Simulation summary

Calculations on HfTiIr6 [Fm-3m] with SevenNet-0 (machine-learned potential) yield an average volume per atom of 15.1 Å^3/atom. Calculations on Ag2NiSnS4 [I-4] with PET-OMat-S (machine-learned potential) yield an average volume per atom of 22.5 Å^3/atom. Calculations on NaCl-type SnP with DFT (PBEsol) yield an average volume per atom of 21.0 Å^3/atom. Calculations on NaAg3HfTe4 [P-43m, No. 215] (under uniaxial strain of +0.8% in the [001] direction) with SevenNet-0 (machine-learned potential) yield an average volume per atom of 33.3 Å^3/atom. With DFT (PBEsol), we obtain for Ba2TaSnO6 [P4/mmm] an average volume per atom of 14.4 Å^3/atom. With DFT (PBEsol), we obtain for Sc5InN6 [P4/mmm, No. 123] an average volume per atom of 11.4 Å^3/atom. With PET-MAD-S 1.6+D3(BJ) (machine-learned potential), we obtain for CdAs2S4 [R-3m] an average volume per atom of 20.3 Å^3/atom. Calculations on ordered Cd0.8Hg0.2O [C2/m, No. 12] ((001) plane strained biaxially by +1.2%) with DFT (PBEsol) yield an average volume per atom of 13.4 Å^3/atom. Calculations on ordered Zr0.5Ti1.5B [P1, No. 1] (ordered P1 structure with 41% unlike-atom pairs) with PET-OMat-S (machine-learned potential) yield an average volume per atom of 14.1 Å^3/atom. With MACE-MPA-0 (machine-learned potential), we obtain for Ta2FeIr2CoAl2 [P-4m2, No. 115] (remark: doubtful: it relaxed to a cell whose proportions differ from the given one's by over 8%) an average volume per atom of 14.2 Å^3/atom. With EAM (force field), we obtain for MoAu3 [Pmmn, No. 59] an average volume per atom of 17.3 Å^3/atom. Calculations on H-type La2Si2O7 (under uniaxial strain of -0.75% in the [010] direction) with DFT (PBEsol) yield an average volume per atom of 12.9 Å^3/atom. In the lab, unstrained La2Si2O7 (P-1) shows a volume of 13.17 Å³/atom (diffraction).